crystal; symmetry; system; expt.; method; remark; computed E_gap [eV]
Zn2HgPI3; Pm, no. 6; on the lattice of Zn2HgAsI3; -; r2SCAN; -; 1.9
ZnGa2GeN4; Pmm2, no. 25; -; ZnGa2GeN4 (alloy, P63mc): band gap = 3.02 eV; PBEsol; -; 0.4
TaTiGe (tantalum titanium germanide); I4/mmm, no. 139; -; -; HSE12s; -; 0.0
alpha-tin monosulfide; -; -; band gap = 1.1 eV (orthorhombic, approximate); B3PW91; -; 1.9
potassium bromide (KBr); P4_2/mnm, no. 136; -; KBr (phase not stated): band gap = 7.5 eV (50 K); sX-LDA; -; 4.8
Cu2Ga4As2Se3S; C2; -; -; evGW0@r²SCAN; -; 0.6
Cu2CaGeTe4; I-42m; -2.4% biaxial strain in the (100) plane; -; PBEsol; -; 0.4
Na2GeN2; I4/mmm, no. 139; +1.5% biaxial strain in the (100) plane, other dimensions held; -; HSE06; -; 1.4
GaAlSb2S6; R3m, no. 160; -; -; MS1; -; 0.7
rhombohedral tungsten disulfide; -; +4.5% biaxial strain in the (0001) plane, other dimensions held; unstrained WS2 (3R, R3m): optical gap = 2.07 eV; HSE06+D3(BJ); -; 0.7
YTlGeCl6; P312, no. 149; -; -; mBEEF; -; 4.2
Sr2CaSnTe4 (strontium calcium tin telluride); P2/m, no. 10; -; -; HSE06; -; 2.2
RbPBr6; C2/m; -; -; HSE06; -; 1.6
Lu2TiO5 (lutetium titanium oxide); Cmcm, no. 63; -; -; HSE06; -; 4.8
In4P2AsSb; P3m1, no. 156; -2% biaxial strain in the (0001) plane; -; PBEsol; -; 0.0
NiVF6; R-3; on the lattice of NiWF6; -; r2SCAN; doubtful: the run may have ended in a false, metastable or unconverged electronic or spin state; 0.0
zinc silicon nitride (ZnSiN2); R-3m, no. 166; -0.5% uniaxial strain along [11-20]; -; DSH; -; 4.0
manganese (Mn); R-3m, no. 166; at 10 GPa; Mn (β, P4132) at ambient pressure: band gap = 0 eV (metallic, no gap); HSE06; -; 0.0
intermetallic Zr3Ni2Ga; P4/mmm, no. 123; -; -; PBEsol; -; 0.0
intermetallic WRh; P4/mmm, no. 123; -; WRh (phase not stated): band gap = 0 eV (a metal, no gap); SG4; -; 0.0
intermetallic CoCu5; P4/mmm, no. 123; on the lattice of CoPt5; -; PBEsol+DMFT; -; 0.0
SrPbSn2O6 (strontium lead tin oxide); R3, no. 146; -; -; HISS; -; 4.2
VNb3C2P2; P3m1, no. 156; -; -; r²SCAN+SOC; -; 0.0
intermetallic Ta4RhCu; Cmmm, no. 65; -; -; HSE03+SOC; -; 0.0
NiRu3Co4; C222; -; -; r2SCAN; -; 0.0
Al8P3As4Sb; Pm, no. 6; -; -; GW (G₀W₀@r²SCAN); -; 1.6
Mg3Zn2HgS6 (magnesium zinc mercury sulfide); P3m1, no. 156; -; -; PBEsol; -; 1.2
CuPbAsO4; P-1, no. 2; +1.5% biaxial strain in the (001) plane, other dimensions held; -; HSE06; -; 3.3
Pb4HgSTe4; R-3m; -; -; HSE06; -; 0.4
LaY2F3At6; Cm, no. 8; -; -; MS2; -; 2.2
CeTeH; P63/mmc; -; -; WC; -; 0.0
AlBN2; P-4m2, no. 115; at 2.5 GPa; -; HSE06; -; 4.5